## Hf6Al3CN2 (C2/m)
HSE06 results
mean atomic volume: 16.0 Å3/atom

## SrZn2Y (No. 225)
PBEsol results
mean atomic volume: 24.4 Å3/atom

## silver aluminum ditelluride (AgAlTe2) (No. 115)
HSE06 results
mean atomic volume: 30.8 Å3/atom
experiment: AgAlTe2 (I-42d): volume = 29.31 Å³/atom (diffraction)

## Mo2Ge3 (I4/mmm)
LDA results
mean atomic volume: 14.6 Å3/atom

## ordered Hf0.5Ti0.5Au (No. 99)
r2SCAN results
mean atomic volume: 18.1 Å3/atom

## MgIrZn (No. 107)
SCAN+rVV10 results
mean atomic volume: 14.2 Å3/atom

## Ge2SnS2Se (P3m1)
PET-OMat-S (machine-learned potential) results
mean atomic volume: 23.5 Å3/atom

## cobalt mononitride (CoN) (No. 216)
optB88-vdW results
mean atomic volume: 9.6 Å3/atom